{"formula": "Ge3Si7", "sg": "Cm", "xc": "GFN1-xTB (tight binding)", "mean electron mass [m_e]": 0.33}
{"formula": "Mg2SSe5Zn4", "sg": "P3m1", "case": "biaxially strained by +0.8% in the (0001) plane", "xc": "DFT-PBE", "lattice constant a [Å]": 4.104, "lattice constant c [Å]": 20.02, "density [g/cm³]": 4.192, "mean distance to the nearest neighbour [Å]": 2.482, "shortest distance from Mg to its first shell of neighbours [Å]": 2.547, "longest distance from Mg to its first shell of neighbours [Å]": 2.604}
{"formula": "wurtzite magnesium selenide", "experiment": "MgSe (Fm-3m): bulk modulus 62.8 GPa (powder, energy-dispersive X-ray diffraction under pressure)", "xc": "DFT-PBE", "bulk modulus [GPa]": 45}
{"formula": "TiWO5", "sg": "Pmn21", "case": "at 10 GPa", "xc": "PET-MAD-S 1.6 (machine-learned potential)", "volume [Å³/atom]": 12}
{"formula": "Al4GaInN6", "sg": "Cm", "xc": "PET-MAD-S 1.6 (machine-learned potential)", "volume [Å³/atom]": 11}
{"formula": "cubic perovskite Cl3KPb", "xc": "SCAN", "hole mass (harmonic mean over directions) [m_e]": 0.191}
{"formula": "ReSeTe", "sg": "P-6m2", "xc": "optB88-vdW", "volume [Å³/atom]": 25}
{"formula": "CaMn2B2O6", "sg": "I4/mcm", "xc": "DFT-r2SCAN", "net moment [μB/atom]": 0.0}
{"formula": "delafossite CuRhO2", "sg": "R-3m", "xc": "DFT-r2SCAN", "hole mass (harmonic mean over directions) [m_e]": 2.096}
{"formula": "CaLiO4V", "sg": "Cmcm", "xc": "PBE+U", "net moment [μB/atom]": 0.0}
{"formula": "Sr2HfTiO6", "sg": "Amm2", "case": "-1% uniaxial strain along [010]", "xc": "DFT-PBE", "lattice constant a [Å]": 8.019, "lattice constant b [Å]": 5.708, "lattice constant c [Å]": 5.835, "density [g/cm³]": 6.188, "mean distance to the nearest neighbour [Å]": 2.087, "shortest distance from O to its first shell of neighbours [Å]": 1.858}
{"formula": "AlTb3", "sg": "Pm-3m", "case": "under uniaxial strain of +2% in the [111] direction, other dimensions fixed", "xc": "rSCAN", "net moment [μB/atom]": 4.9}
{"formula": "L10 PdPt", "sg": "P4/mmm", "xc": "DFT-PBEsol", "remark": "without LO-TO splitting", "top optical phonon [cm-1]": 216}
{"formula": "Fe6Ge4Li", "sg": "R-3m", "case": "biaxially strained by -1.5% in the (0001) plane", "xc": "DFT-PBEsol", "theoretical band gap [eV]": 0.0}
{"formula": "Li2Mn3NiO8", "sg": "R-3m", "case": "biaxially strained by -0.5% in the (0001) plane", "experiment": "unstrained LiNi0.5Mn1.5O4 (cation-ordered cubic spinel, P4332): saturation moment per atom 0.4571 μB (powder, 2 K, VSM magnetization isotherm)", "xc": "LDA+U", "remark": "not the ground state", "net moment [μB/atom]": 0.8}
{"formula": "lanthanum scandate", "sg": "P-3m1", "experiment": "LaScO3 (Pnma): band gap 6.0 eV (onset of optical conductivity)", "xc": "WC", "theoretical smallest direct gap [eV]": 2.963}
{"formula": "Zn5Se2Te3", "sg": "R3m", "case": "+1% biaxial strain in the (10-10) plane", "xc": "SevenNet-0+D3(BJ) (machine-learned potential)", "energy relative to the unstrained cell [meV/atom]": 1.171, "mean in-plane stress, positive in tension [GPa]": 0.723}
{"formula": "ZrTa", "sg": "Pm-3m", "xc": "EAM (force field)", "shear modulus (Hill average) [GPa]": 54.01, "Young's modulus (Hill average) [GPa]": 144.5, "energy relative to the P-3m1 structure [meV/atom]": -104.1, "Poisson's ratio (Hill average)": 0.338}
{"formula": "Cu2CoAl", "sg": "P-3m1", "case": "+1.5% uniaxial strain along [0001], other dimensions held", "xc": "PET-OMat-S (machine-learned potential)", "energy relative to the unstrained cell [meV/atom]": 2.226, "uniaxial stress, positive in tension [GPa]": 3.686}
{"formula": "Ag2AlGaS4", "sg": "I-4", "xc": "DFT-PBE", "theoretical band gap [eV]": 1.4}
{"formula": "BrCdCsI2", "sg": "Pmmm", "case": "-1.2% strain applied along the [010] axis", "xc": "DFT-PBE", "theoretical smallest direct gap [eV]": 1.480}
{"formula": "Cu3Au-type Ir3Ta", "xc": "DFT-PBE", "density of states within about 0.2 eV of the Fermi level [states/eV per atom]": 0.368, "mean Fermi velocity [10⁵ m/s]": 6.018}
{"formula": "Co2NiSi6", "sg": "P-3m1", "case": "+2.4% strain applied along the [0001] axis", "xc": "MACE-MPA-0 (machine-learned potential)", "energy relative to the unstrained cell [meV/atom]": 5.622, "uniaxial stress, positive in tension [GPa]": 5.464}
{"formula": "Ga2SSe", "sg": "P6_3mc", "case": "+2% strain applied along the [1-100] axis", "xc": "PBE+D3(BJ)", "lattice constant a [Å]": 3.731, "lattice constant c [Å]": 15.61, "density [g/cm³]": 4.474, "mean distance to the nearest neighbour [Å]": 2.411, "shortest distance from Ga to its first shell of neighbours [Å]": 2.373, "longest distance from Ga to its first shell of neighbours [Å]": 2.464}